Computed values

ordered HfTa<sub>0.5</sub>Nb<sub>0.5</sub>C<sub>2</sub> (space group C2/m); PBE; E<sub>f</sub>: -0.85 eV/atom
ordered K<sub>0.5</sub>Na<sub>0.5</sub>Ta<sub>0.5</sub>Nb<sub>0.5</sub>O<sub>3</sub> (space group Pmm2); MACE-MPA-0 (machine-learned potential); E<sub>f</sub>: -2.69 eV/atom
Mg<sub>5</sub>CdSeTe<sub>5</sub> (space group Cm); PBEsol; E<sub>f</sub>: -0.80 eV/atom
3R-tungsten disulfide (space group R3m), 2D sheet, 1-layer; LDA; E<sub>f</sub>: -1.01 eV/atom
Fe<sub>2</sub>CoRh (space group Fm-3m); PBEsol; E<sub>f</sub>: 0.03 eV/atom
β-silicon nitride; PBE (remark: doubtful: it includes the strain energy of another functional's geometry); E<sub>f</sub>: -1.10 eV/atom; vs measured: formation enthalpy -828 kJ/mol (powder, 298.15 K, fluorine combustion calorimetry)
PTaC<sub>2</sub> (space group R3m); r2SCAN+SOC (remark: doubtful: it includes the strain energy of another functional's geometry); E<sub>f</sub>: 0.30 eV/atom
WIrRu<sub>2</sub>O<sub>8</sub> (space group P2/m); PBEsol (remark: doubtful: it includes the strain energy of another functional's geometry); E<sub>f</sub>: -1.27 eV/atom
AlB<sub>3</sub>N<sub>2</sub>P<sub>2</sub> (space group Cm); MACE-MPA-0 (machine-learned potential); E<sub>f</sub>: -0.44 eV/atom
ordered As<sub>2</sub>Se<sub>0.5</sub>S<sub>2.5</sub> (space group Cm); PBE+D3(BJ); E<sub>f</sub>: -0.19 eV/atom
ordered Zr<sub>0.25</sub>Ti<sub>0.75</sub>O<sub>2</sub> (space group I-42m); MACE-MPA-0 (machine-learned potential); E<sub>f</sub>: -3.17 eV/atom
Li3N-type sodium nitride; PBEsol; E<sub>f</sub>: 0.26 eV/atom
CsRb3Li2In2Cl12 (space group R3m); PBEsol; E<sub>f</sub>: -1.69 eV/atom
Cs<sub>3</sub>P<sub>2</sub>Br<sub>4</sub>Cl<sub>5</sub> (space group P1); r2SCAN; E<sub>f</sub>: -1.34 eV/atom
Hf2Ge3SiN8 (space group R-3m); LDA (remark: doubtful: it includes the strain energy of another functional's geometry); E<sub>f</sub>: -1.04 eV/atom
Sc3Al2GaN6 (space group C2/m); PBE; E<sub>f</sub>: -1.29 eV/atom
ordered HfMo<sub>0.5</sub>W<sub>0.5</sub>O<sub>5</sub> (space group Cm); PBE; E<sub>f</sub>: -2.59 eV/atom
HfTi<sub>2</sub>N<sub>3</sub> (space group Immm); r2SCAN (remark: doubtful: it includes the strain energy of another functional's geometry); E<sub>f</sub>: -1.96 eV/atom
SrPd<sub>2</sub>Ge<sub>2</sub> (space group I4/mmm); PBEsol; E<sub>f</sub>: -0.73 eV/atom
beta-FeP4 (space group C2/c); PBEsol; E<sub>f</sub>: -0.48 eV/atom
Mo2SeS3, sheet; PBE (remark: doubtful: it includes the strain energy of another functional's geometry); E<sub>f</sub>: -0.82 eV/atom
YScAl<sub>3</sub>N<sub>5</sub> (space group Imm2); PBEsol; E<sub>f</sub>: -1.39 eV/atom
HfTa<sub>2</sub>O<sub>6</sub> (space group P-3m1); PBE (remark: doubtful: it includes the strain energy of another functional's geometry); E<sub>f</sub>: -2.76 eV/atom
VWGe<sub>2</sub>Si<sub>2</sub> (space group P4/mmm); PET-OMAD-S (machine-learned potential); E<sub>f</sub>: -0.27 eV/atom